RePtS3Se [P3m1] by rVV10 (remark: doubtful: the cell is unstable against strain in DFT) -> elastic constant C44 21.51 GPa, Poisson's ratio (Hill average) 0.307
hexagonal PbNi7 [No. 187] by r²SCAN -> density of states within about 0.2 eV of the Fermi level 1.350 states/eV per atom, spin polarisation near the Fermi level -73.34 %, largest spin moment on one atom 0.860 μB
tetragonal Sc2OS2 [No. 129] by DFT-LDA -> calculated band gap 0.0 eV
rhombohedral Sr2AsI [No. 166] by HSE -> calculated smallest direct gap 2.362 eV, hole mass (harmonic mean over directions) 0.659 m_e, shear modulus (Hill average) 17.22 GPa, Young's modulus (Hill average) 42.80 GPa, elastic constant C11 57.82 GPa, elastic constant C12 16.18 GPa
trigonal Sn2As2Te5 [No. 164], P-3m1-ordered, unlike-pair fraction 14% by HSE -> calculated band gap 0.0 eV
rhombohedral CdSiN2 [No. 166] by HSE03 -> calculated band gap 0.0 eV
triclinic Pb2Na2KCl8 [No. 2] by AM05 (remark: doubtful: the average over energy may be far from the value at the Fermi level itself, and can even change the other way) -> density of states within about 0.4 eV of the Fermi level 0.331 states/eV per atom
MgSiN2 [Cm], on the lattice of MgGeN2 by r²SCAN -> calculated band gap 2.7 eV; vs observed: unstrained MgSiN2 (Pna21): band gap = 5.6 eV (X-ray emission and absorption)
cubic AgRh7 [No. 225], (001) plane strained biaxially by -1.2% by vdW-DF3-opt2 -> volume 14 Å³/atom
Y2SnTe4 [Cm], at 0.5 GPa by TASK -> hole mass (harmonic mean over directions) 0.741 m_e
ScHfPd4Si2 [Amm2] by GGA-PBEsol -> calculated band gap 0.0 eV
L12 Pd3Sc [No. 221] by rVV10 -> volume 16 Å³/atom; vs observed: volume = 15.50 Å³/atom (diffraction)
cubic Mo4AlTa3Nb8 [No. 221] by MACE-MPA-0 (machine-learned potential) -> volume 17 Å³/atom
ψ-In2Au3, (10-10) plane strained biaxially by -0.8% by r²SCAN -> lattice constant c 5.692 Å, density 12.85 g/cm³, mean distance to the nearest neighbour 2.789 Å, shortest distance from Au to its first shell of neighbours 2.769 Å, longest distance from Au to its first shell of neighbours 2.926 Å, strain normal to the (10-10) plane 1.582 %; vs observed: unstrained In2Au3 (P-3m1): a = 4.537, c = 5.659 Å (X-ray diffraction)
trigonal Fe4ZrHf [No. 164], cell parameters taken from HfTiFe4 by MACE-MPA-0 (machine-learned potential) -> shear modulus (Hill average) 62.59 GPa, Young's modulus (Hill average) 169.0 GPa, elastic constant C11 272.0 GPa, elastic constant C12 145.4 GPa, elastic constant C13 136.8 GPa, elastic constant C33 308.1 GPa
trigonal SnCsPBr6 [No. 149] by HSE -> calculated smallest direct gap 3.046 eV
trigonal Al6CuAgPt2 [No. 156] by GGA-PBEsol -> energy of formation -0.5 eV/atom
rhombohedral Al4AgCo2Ir [No. 166] by MS-B86bl (remark: doubtful: it includes the strain energy of another functional's geometry) -> energy of formation -0.5 eV/atom
orthorhombic Pd3FeMn4 [No. 47], cell parameters taken from Mn4FeNi3 by GGA-PBEsol -> density of states within about 0.2 eV of the Fermi level 0.973 states/eV per atom, spin polarisation near the Fermi level 7.58 %, largest spin moment on one atom 3.489 μB
monoclinic HfHg3Se2Br6 [No. 14], +2.25% [100]/[010] shear strain by r2SCAN50 -> calculated band gap 5.7 eV
tetragonal AgY5Se8 [No. 82], +1.12% [001]/[100] shear strain by HSE -> calculated band gap 2.3 eV
monoclinic HgCu2GeSeTe3 [No. 8] by SevenNet-0 (machine-learned potential) -> volume 28 Å³/atom
Hg2ZnTe3 [Immm] by r²SCAN -> density of states within about 0.2 eV of the Fermi level 0.521 states/eV per atom
hexagonal Co3HoB2 [No. 191] by LDA+U -> volume 10 Å³/atom; vs observed: volume = 10.99 Å³/atom (diffraction)